Simulation summary

Formula, Symmetry, System, Method, Remark, Result, observed
ZrNiGe (100), Pnma, film 13.0 angstroms in thickness, r2SCAN meta-GGA, -, surface energy 2.28 J/m2, -
chalcopyrite zinc tin nitride (110), I-42d, film 10.0 angstroms in thickness, AM05, doubtful: it includes the strain energy of another functional's geometry, surface energy 1.68 J/m2, -
In3Ga3AsSb5, Cm, "neutral In-on-Ga antisite (In_{Ga}) (next to 4 Sb), 36-atom simulation cell", r2SCAN meta-GGA, -, density of states within about 0.4 eV of the Fermi level 0.053 states/eV per atom, -
PbSnS2, Pmmn, "(100) surface, 6.2 Å film", WC, doubtful, work function 4.05 eV, "Sn0.5Pb0.5S (alloy, orthorhombic layered (SnS type), Pnma): work function 4.2 eV (film, (100) face, UPS)"
Cs2BaCd2O4, C2/m, -, SCAN+rVV10, -, calculated band gap 1.81 eV, -
Sc2PtSn, P21/m, "neutral Pt monovacancy (V_{Pt}), 32-atom simulation cell, with respect to the elemental phases", DFT (PBEsol), -, defect formation energy 3.29 eV, -
MnCuGa, P63/mmc, -, DFT (PBEsol), -, elastic constant C13 58.31 GPa; elastic constant C33 273.7 GPa; elastic constant C44 55.68 GPa; largest spin moment on one atom 2.916 μB; Poisson's ratio (Hill average) 0.273; longitudinal speed of sound in a polycrystal 5.264 km/s, -
MgScIrNi, F-43m, "Au atom occupying an Ir lattice site (Au_{Ir}), 1/8 substitution", r2SCAN meta-GGA, -, density of states within about 0.4 eV of the Fermi level 0.450 states/eV per atom, -
Ca3SiO, Imma, "Pt substituting for Ca (11-fold site), 1 in 18", DFT (PBEsol), -, substitution energy 1.40 eV, -
Fe3Pt4Ni2, C2/m, "(100) surface, 7.8 Å film", r2SCAN meta-GGA, -, density of states within about 0.2 eV of the Fermi level 0.684 states/eV per atom; largest spin moment on one atom 3.318 μB, -
TiNb2Si6 (001), C222, film 13.1 angstroms in thickness, r2SCAN meta-GGA, -, work function 3.97 eV, -
MnCu3Te4, P-43m, "neutral O in an interstitial position (O_{i}), 32-atom simulation cell", PBEsol+DMFT, -, largest lasting moment of a d shell in the paramagnet 3.588 μB; largest instantaneous moment of a d shell 3.741 μB, -
SrPt4As6, C2/c, "Si atom occupying an As lattice site (Si_{As}) (site 2 of 3), 1/24 substitution", r2SCAN+D3(BJ), -, substitution energy 0.63 eV, -
Cd4HgSe2Te3 (010), R3m, film 9.0 angstroms in thickness, PBEsol+D3(BJ), -, calculated smallest direct gap 1.326 eV, -
CaMn4Ge6 (001), I-42m, film 8.7 angstroms in thickness, DFT (PBEsol), -, mean distance to the nearest neighbour 2.437 Å; distance between the film's outermost nuclei 8.446 Å; shortest distance between two atoms 2.337 Å, -
potassium dichloroiodate(I), C2/c, "neutral native K interstitial (K_{i}), 32-atom simulation cell, with respect to the elemental phases", WC, doubtful: it includes the strain energy of another functional's geometry, defect formation energy -2.10 eV, -
V4ZnGeC2 (11-20), P-6m2, film 7.3 angstroms in thickness, r2SCAN meta-GGA, -, density of states within about 0.2 eV of the Fermi level 0.762 states/eV per atom, -
Ti3Ir, Fm-3m, "neutral Ti monovacancy (V_{Ti}) (next to 8 Ti), 32-atom cell, Ir-rich growth conditions", HSE06 hybrid DFT, doubtful: it includes the strain energy of another functional's geometry, defect formation energy -0.74 eV, -
MnRh2TeO8, P2/m, "neutral O monovacancy (V_{O}) (next to 2 Rh and 1 Te), 24-atom simulation cell, with respect to the elemental phases", HSE06 hybrid DFT, doubtful: it includes the strain energy of another functional's geometry, defect formation energy 2.58 eV, -
scheelite hafnium germanate, -, "Br atom occupying an O lattice site (Br_{O}), 1/16 substitution", HSE06 hybrid DFT, -, calculated widest gap near the Fermi level 2.662 eV; calculated gap between filled and empty levels 1.360 eV; net spin moment of the cell 1 μB; largest spin moment on one atom 0.197 μB, -
AgSn5 (100), Cmmm, film 5.0 angstroms in thickness, r2SCAN meta-GGA, -, work function 4.62 eV, -
Ag2CrGaF8, Cmmm, -, DFT (PBEsol), -, energy of formation -2.00 eV/atom, -
Ti5Ru6As (001), Immm, film 19.3 angstroms in thickness, HSE06 hybrid DFT, -, calculated band gap 0.00 eV, -
Zr2Mo3Si4, P21/c, "neutral Si monovacancy (V_{Si}) (next to 5 Mo, 1 Si and 3 Zr), 36-atom simulation cell, with respect to the elemental phases", DFT (PBEsol), -, defect formation energy 2.71 eV, -